Computed values

crystal  space group  case  method  remark  result  experimental value
Pb6Se2S3  C2, no. 5  -  r2SCAN  -  formation energy from the elements -0.52 eV per atom  -
Ag2KPSe4  I-42m, no. 121  -  HSE06  -  electron effective mass 0.19 m0  -
rhombohedral NbKO3  R3m, no. 160  +1% uniaxial strain along [1-100]  AM05  doubtful: the cells may differ in a second way, such as a distortion that only some of them made, so their differences needn't come from the stated change  E(ε) − E(0) 0.132 meV per atom; longitudinal stress in uniaxial tension (+) or compression (−) 0.519 GPa  -
NbIr3  Pm-3m  +2.25% biaxial strain in the (001) plane  TASK  -  density of states N(E) averaged over approximately EF ± 0.2 eV 0.356 states/eV per atom; average band velocity magnitude at EF 6.584 10⁵ m/s  -
BiCoSe  Pmn21, no. 31  on the lattice of CoBiTe  PBEsol  -  lowest zone-centre optic mode frequency (negative when imaginary) 72.58 cm^-1  -
cubic ReO3  Pm-3m  +1.5% uniaxial strain along [111], other dimensions held  r2SCAN  -  intrinsic resistivity at 300 K 6.5 μΩ-cm  unstrained ReO3 (Pm-3m): resistivity = 9.2 μΩ cm (295 K)
Mg3BaO4  Pm-3m, no. 221  -  TASK  -  electron effective mass 0.35 m0  -
L12 NbRu3  Pm-3m  -2.4% biaxial strain in the (111) plane  r2SCAN  -  density of states N(E) averaged over approximately EF ± 0.2 eV 0.994 states/eV per atom; average band velocity magnitude at EF 5.306 10⁵ m/s; E(ε) − E(0) 33.45 meV per atom; average in-plane normal stress (+ tensile, − compressive) -16.21 GPa  -
NaBi2TaO6  R3  -1.5% biaxial strain in the (10-10) plane  SevenNet-l3i5 (machine-learned potential)  -  E(ε) − E(0) 1.708 meV per atom; average in-plane normal stress (+ tensile, − compressive) -1.244 GPa  -
Co3Al3Ta2  C222, no. 21  -  optB86b-vdW  -  density of states N(E) averaged over approximately EF ± 0.4 eV 0.973 states/eV per atom; electron spin polarization in an energy window around EF 3.08 %; largest single-site spin moment (m_max) 0.462 Bohr magnetons  -
Ni5Mo  Cmmm, no. 65  -  MACE-MPA-0 (machine-learned potential)  -  bulk modulus 204 GPa  -
Zn2CdTe3  P3m1, no. 156  -  PBEsol  -  computed smallest direct gap 0.819 eV  -